Q: What does GGA-PBE give for HfSiC2 in R3m?
A: The volume is 13.3 Å³ per atom.

In the lab, Be2C (Fm-3m) shows a volume of 6.77 Å³/atom (diffraction).
Task: estimate the GGA-PBEsol result for antifluorite beryllium carbide.
Answer: volume 6.7 Å³ per atom

When InN (P63mc) is measured, the volume is 15.39 Å³/atom (diffraction).
Q: What does rSCAN give for indium nitride?
A: The volume is 15.6 Å³ per atom.

Q: What does r²SCAN give for Mo2Ti in P-3m1?
A: The volume is 15.7 Å³ per atom.